monoclinic Ti2SiGe3(100) surface (C2, no. 5) (film thickness 4.3 Å) was studied in DFT-PBEsol, where its calculated E_gap equals 0.0 eV.
As measured, bulk HgCd4Te5 (alloy, F-43m) has a band gap of 1.05 eV (300 K, optical transmission). tetragonal HgCd4Te5(100) surface (I-4, no. 82) (film thickness 15.4 Å) was studied in PBE0@PBE, where its calculated E_gap equals 2.1 eV.
monoclinic GaIn5P6 (Pm, no. 6) was studied in GW (G₀W₀@PBEsol), where its calculated E_gap equals 1.3 eV.
In experiments on MgZn2O3 (alloy, P63mc), the band gap is 3.99 eV (film, optical transmission). Within DFT-PBEsol, the (100) surface of MgZn2O3 (C2) (14.5 Å film) is found to have a calculated E_gap of 1.6 eV.
When bulk C (diamond, Fd-3m) is measured, the band gap is 5.6 eV (300 K). Within non-SCC DFTB+LJ (tight binding), the (111) surface of C (Fd-3m) (4.1 Å film, hydrogen-capped) is found to have a calculated E_gap of 9.1 eV.
orthorhombic Ga3PBi2(100) surface (Imm2, no. 44) (film thickness 4.2 Å) was studied in DFT-PBEsol, where its calculated E_gap equals 1.0 eV.
In the lab, WMoS4 (alloy, P63/mmc) shows a band gap of 2.2 eV (1 layer, 300 K, scanning tunnelling spectroscopy). A sheet of WMoS4 (Cm) (1 layer) was studied in HSE06@PBE, where its calculated E_gap equals 2.4 eV.
Measurements on bulk SnO2 (rutile, P42/mnm) find a band gap of 3.7 eV (0 K). rutile SnO2(110) surface (film thickness 13.5 Å) was studied in HSE06@PBE, where its calculated E_gap equals 2.4 eV.
In experiments on bulk AlAgO2 (3-layer polytype, R-3m), the band gap is 3.2 eV (powder, diffuse reflectance). Within HSE06@PBE, delafossite AlAgO2(11-20) surface (R-3m, no. 166) (film thickness 8.7 Å) is found to have a calculated E_gap of 2.7 eV.
tetragonal Ta2FeO6(100) surface (P4_2/mnm, no. 136) (film thickness 9.6 Å) was studied in hybrid DFT (HSE06), where its calculated E_gap equals 1.9 eV.
Within DFT (LDA), trigonal Al2PSb (P3m1, no. 156) is found to have a calculated E_gap of 0.2 eV.
When bulk ZrSiO4 (I41/amd) is measured, the band gap is 7.1 eV (estimate from synchrotron-excited luminescence spectra). cubic ZrSiO4(110) surface (F-43m, no. 216) (film thickness 8.8 Å) was studied in HSE06@PBE, where its calculated E_gap equals 2.9 eV.